First-principles data

## Cr5CsS8 [#12], pressure: 0.5 GPa
DFT (PBEsol) results
volume: 18 Å³/atom
observed: Cr5CsS8 (C2/m) at ambient pressure: volume = 18.73 Å³/atom (diffraction)

## ordered Ge0.5Sn0.25Si0.25O2 [#47], uniaxial strain ε = -1% along [001]
rigid-ion Morse (force field) results
volume: 10 Å³/atom

## OsKOCl4 [#12], uniaxial strain ε = -0.8% along [010]
r2SCAN+D3(BJ) results
volume: 22 Å³/atom

## La2CaO4 [#227]
MACE-MPA-0+D3(BJ) (machine-learned potential) results
volume: 19 Å³/atom

## Pb2NiPdLa2 [#187]
hybrid DFT (HSE06) results
volume: 25 Å³/atom

## Cu3Ag4Ni [#12]
DFT (r2SCAN) results
volume: 14 Å³/atom

## ordered Mo0.5W0.5Co2Ni [#65]
EAM (force field) results
remark: doubtful: it relaxed to a cell whose proportions differ from the given one's by over 8%
volume: 12 Å³/atom

## Hf5Sb4 [#87]
DFT (r2SCAN) results
volume: 25 Å³/atom